Simulation summary

compound & symmetry & case & method & remark & enthalpy of formation [eV/atom] & lab value \\
\hline
Sn$_{3}$GeS$_{4}$Se$_{4}$ & - & ultrathin sheet & r2SCAN & doubtful: it includes the strain energy of another functional's geometry & -0.36 & - \\
rutile-type PdF$_{2}$ & - & - & LDA & doubtful: it includes the strain energy of another functional's geometry & -1.21 & formation enthalpy -495 kJ/mol (at 298 K, by solution calorimetry) \\
double perovskite Sr$_{2}$CuWO$_{6}$ & - & - & PBE & - & -2.26 & - \\
In$_{6}$Al$_{5}$GaS$_{6}$Se$_{6}$ & P31m & - & r2SCAN+rVV10 & doubtful: it includes the strain energy of another functional's geometry & -0.77 & - \\
HfSSe & P3m1 & - & r2SCAN+rVV10 & doubtful: it includes the strain energy of another functional's geometry & -1.71 & - \\
ScSnGeSbSe3S2 & P3m1 & - & rVV10 & - & -0.72 & - \\
BaAl$_{2}$B$_{2}$O$_{7}$ & R32 & - & r2SCAN & - & -3.06 & - \\
MoWCr$_{2}$Si$_{8}$ & P$\bar{1}$ & - & LDA & doubtful: it includes the strain energy of another functional's geometry & -0.45 & - \\
LuAlO$_{3}$ & R3c & - & r2SCAN & doubtful: it includes the strain energy of another functional's geometry & -3.53 & - \\
Mo2SSe3 & P2/m & sheet, 1 layer & PBE+D3(BJ) & - & -0.66 & - \\
GeSiN2O & Cm & - & PBEsol & doubtful: it includes the strain energy of another functional's geometry & -1.13 & - \\
Bi$_{4}$S$_{3}$Te$_{3}$ & C2/m & - & PET-OMAD-S (machine-learned potential) & doubtful: it includes the strain energy of another functional's geometry & -0.27 & - \\